Calculations on P2Te2SeS [#2] with HSE06 hybrid DFT yield a computed lowest direct bandgap of 1.178 eV.

Calculations on Cd8S6SeTe [#160] (under uniaxial strain of +2% in the [0001] direction) with r2SCAN meta-GGA (remark: doubtful: the gap is so narrow that the bands may be crossed or inverted) yield a computed band gap Eg of 0.0 eV.

With r2SCAN+rVV10, we obtain for Ga7AlS8 [P3m1] (-1% uniaxial strain along [11-20]) a strain energy Es of 0.783 meV atom⁻¹ and a longitudinal stress in uniaxial tension (+) or compression (−) of -1.170 GPa.

With DFT (PBEsol), we obtain for In2AsN [P4/mmm] (remark: without LO-TO splitting) a highest phonon wavenumber at q = 0 (without LO–TO splitting) of 256 cm^-1.

Calculations on zinc-blende GaSb ([001]–[110] shear strain: +3.6%) with HSE06 hybrid DFT yield a computed band gap Eg of 0.6 eV. In experiments on unstrained GaSb (zincblende, F-43m), the band gap is 0.75 eV (300 K).

Calculations on PdTl2Br6 [Fm-3m] with DFT (PBEsol) yield a B0 of 21 GPa.

Calculations on SnSi5 [#119] (under uniaxial strain of -1.5% in the [001] direction) with PET-OMAD-S (machine-learned potential) yield a V/N of 22 Å^3/atom.

With DFT (PBEsol), we obtain for NbKSe3 [#148] a V/N of 28 Å^3/atom.

With HSE06 hybrid DFT, we obtain for AuSiAs [#160] (under uniaxial strain of -3% in the [11-20] direction) a computed lowest direct bandgap of 1.815 eV.

With DFT (PBEsol), we obtain for Nb2TaC2 [#166] a C33 of 457.4 GPa, a C44 of 122.6 GPa, an orientationally averaged unscreened plasma frequency of 4.920 eV, an ωp (basal plane) of 4.466 eV, a Drude plasma frequency for light polarized along c of 5.721 eV and a direction-averaged ρλ of 12.74 10⁻¹⁶ Ω m².

Calculations on Pt7Ni2 [P-31m] (at 5 GPa) with r2SCAN+rVV10 yield an electronic density of states near the Fermi level (within about 0.2 eV) of 0.876 states/eV per atom and a maximum spin magnetic moment on a single atom of 1.196 Bohr magnetons.

With TPSS, we obtain for SrGeF6 [Fm-3m] a computed lowest direct bandgap of 6.740 eV.

With r2SCAN meta-GGA, we obtain for WMoTi4C4 [#6] (-0.75% (001) biaxial strain) a distance from Ti to its farthest first-shell neighbor of 2.180 Å and a strain along the (001) plane normal of 0.429 %.

With vdW-DF-C09, we obtain for HfSb2 [I4/mcm] a V/N of 24 Å^3/atom. Experiment gives HfSb2 (Pnnm) a volume of 24.00 Å³/atom (diffraction).

With PET-MAD-S 1.6 (machine-learned potential), we obtain for Al4NPAs2 [#38] a formation energy per atom of -0.6 eV per atom.

Calculations on ScB2C2 [I4/mcm] with r2SCAN meta-GGA yield an electronic density of states near the Fermi level (within about 0.2 eV) of 0.206 states/eV per atom.